| Compound | Space group | Case | measured | Functional | Volume [Å³ per atom] |
|---|---|---|---|---|---|
| AlGaP2Te6Se2 | P1 | - | - | PET-OMat-S (machine-learned potential) | 32.8 |
| NbW3CN3 | P3m1 | - | - | GGA-PBEsol | 10.3 |
| MgAg2SiSe4 | I-42m | - | - | TM | 24.7 |
| CdZn3O4 | P-4m2 | - | - | MACE-MPA-0 (machine-learned potential) | 13.4 |
| TiPtGe | P6₃/mmc, #194 | - | - | r2SCAN+D3(BJ)+SOC | 15.1 |
| MgTaN₂ | R3̄m, #166 | - | - | GGA-PBEsol | 10.3 |
| WV₂B₆ | P6/mmm, #191 | - | - | WC | 8.1 |
| Co₄PdPt₃ | I4/mmm, #139 | - | - | r²SCAN | 13.3 |
| MnCo | Pm3̄m, #221 | - | - | MEAM (force field) | 11.4 |
| Cu2HgGeS2Te2 | Fmm2 | - | - | r²SCAN | 24.2 |
| fluorite-type CoSi2 | Fm-3m | +1% biaxial strain in the (111) plane | unstrained CoSi2 (Fm-3m): volume 12.87 Å³/atom (diffraction) | r²SCAN | 12.7 |
| stannite Cu₂ZnSiTe₄ | - | pressure: 6 GPa | - | HSE | 24.6 |